{"compound": "PtEuH₆", "space_group": "No. 166", "method": "r²SCAN", "ΔE_f [eV/atom]": -0.49}
{"compound": "Ta2Rh2Pt", "space_group": "C2/m", "method": "r²SCAN", "ΔE_f [eV/atom]": -0.57}
{"compound": "Pa₂LiNa₃Te₆", "space_group": "No. 12", "method": "r²SCAN+rVV10", "ΔE_f [eV/atom]": -1.15}
{"compound": "LuLiK₂Sb₂", "space_group": "No. 72", "method": "r²SCAN+rVV10", "ΔE_f [eV/atom]": -0.85}
{"compound": "MnSnS2", "space_group": "R-3m", "method": "r²SCAN", "ΔE_f [eV/atom]": -0.61}
{"compound": "NiSb₂F₈·6H₂O", "space_group": "No. 14", "method": "r²SCAN+U+rVV10", "ΔE_f [eV/atom]": -1.62}
{"compound": "FeB", "space_group": "I41/amd", "method": "r²SCAN", "ΔE_f [eV/atom]": -0.26, "experiment": "FeB (Pnma): formation enthalpy -71.2 kJ/mol, or -0.369 eV/atom (powder, 298 K)"}
{"compound": "Ir₅Ni", "space_group": "No. 8", "method": "r²SCAN", "ΔE_f [eV/atom]": 0.07}
{"compound": "ScCm₂NbO₇", "space_group": "No. 74", "method": "r²SCAN", "ΔE_f [eV/atom]": -3.47}
{"compound": "TiK₂H₂F₈", "space_group": "No. 14", "method": "r²SCAN", "ΔE_f [eV/atom]": -2.96}
{"compound": "V₂InK₃Cl₉", "space_group": "No. 164", "method": "r²SCAN+U+rVV10", "ΔE_f [eV/atom]": -1.70}
{"compound": "Hf2TaNi", "space_group": "P4/mmm", "method": "r²SCAN", "ΔE_f [eV/atom]": -0.16}